Calculated properties

- BaRh2In2 (Fddd): DFT (r2SCAN) atomic volume 24.8 Å^3/atom
- CoIrSb₂ (#164): DFT (r2SCAN) atomic volume 18.1 Å^3/atom
- Ni5Zn2GeB2 (P4/mbm): DFT (r2SCAN) atomic volume 10.4 Å^3/atom
- CuAu₂Al₂ (#59): DFT (r2SCAN) atomic volume 16.7 Å^3/atom
- NaCaBiO₃ (#15): DFT (r2SCAN) atomic volume 14.3 Å^3/atom
- V4WIr5 (P4/mmm): DFT (r2SCAN) atomic volume 13.9 Å^3/atom
- K₂TiSi₆O₁₅ (#9): DFT (r2SCAN) atomic volume 13.8 Å^3/atom; vs expt.: volume 13.73 Å³/atom (diffraction)
- SrCaSn₆ (#123): DFT (r2SCAN) atomic volume 27.5 Å^3/atom